Computed values

## orthorhombic Ag2MgSiTe4 [Ama2, #40]
SevenNet-0 (machine-learned potential) results
remark: doubtful: it relaxed to a cell whose proportions differ from the given one's by over 8%
volume: 32.6 A^3/atom

## rhombohedral SnCs4TeS3 [R3m, #160]
MACE-MPA-0 (machine-learned potential) results
volume: 46.7 A^3/atom

## hexagonal MgNaP [P6_3mc, #186]
PET-MAD-S 1.6 (machine-learned potential) results
volume: 24.9 A^3/atom

## PtIn2 [Fm-3m], +1% biaxial strain in the (001) plane
DFT (PBEsol) results
volume: 21.7 A^3/atom
experiment: unstrained PtIn2 (Fm-3m): volume 21.37 Å³/atom (diffraction)

## In4Se3S, two-dimensional structure
DFT (r2SCAN) results
remark: doubtful
EA: 4.27 eV

## orthorhombic BiAg5S4 [Cmc2_1, #36]
DFT (PBEsol) results
electron effective mass m*: 0.18 mₑ

## hexagonal VWS4 [P-6m2, #187]
PBE+D3(BJ) results
cell parameter a: 3.146 angstrom
c lattice constant: 11.84 angstrom
ρ: 5.937 g/cm³
mean nearest-neighbor separation: 2.373 angstrom

## trigonal NbTaTiC3 [P-3m1, #164]
SCAN results
density of states within about 0.4 eV of the Fermi energy: 0.298 states/eV per atom